Computed values

With r2SCAN, we obtain for tetragonal Mg2MnPd9 (P4/mmm, tetragonal) an atomic volume of 15 Å³ per atom. Calculations on monoclinic RuHCl5 (C2/c, monoclinic) with r2SCAN+rVV10 yield an atomic volume of 21 Å³ per atom. With r2SCAN, we obtain for Ca11GaP9 (Iba2) an atomic volume of 23 Å³ per atom. Calculations on monoclinic CsNp(SO4)2 (P21/c, monoclinic) with r2SCAN yield an atomic volume of 15 Å³ per atom. In the lab, it shows a volume of 15.29 Å³/atom (296 K, diffraction). With r2SCAN, we obtain for orthorhombic Ca4N2Se (Cmcm, orthorhombic) an atomic volume of 20 Å³ per atom. With r2SCAN, we obtain for cubic K4Pa3NpO12 (Im-3m, cubic) an atomic volume of 16 Å³ per atom. Calculations on tetragonal TaNi9Al2 (P4/mmm, tetragonal) with r2SCAN yield an atomic volume of 11 Å³ per atom. Calculations on cubic La3RuBr3 (I4132, cubic) with r2SCAN+rVV10 yield an atomic volume of 31 Å³ per atom. Experiment gives La3RuBr3 (I4132) a volume of 31.83 Å³/atom (293 K, diffraction). Calculations on triclinic C16H16N4O (P-1, triclinic) with r2SCAN+rVV10 yield an atomic volume of 9 Å³ per atom. With r2SCAN, we obtain for Zr6Ru5Ir (Immm) an atomic volume of 17 Å³ per atom. With r2SCAN+U+rVV10, we obtain for MnFeCl5 (C2/c) an atomic volume of 26 Å³ per atom. With r2SCAN, we obtain for hexagonal Sc4Al3 (P6/mmm, hexagonal) an atomic volume of 20 Å³ per atom.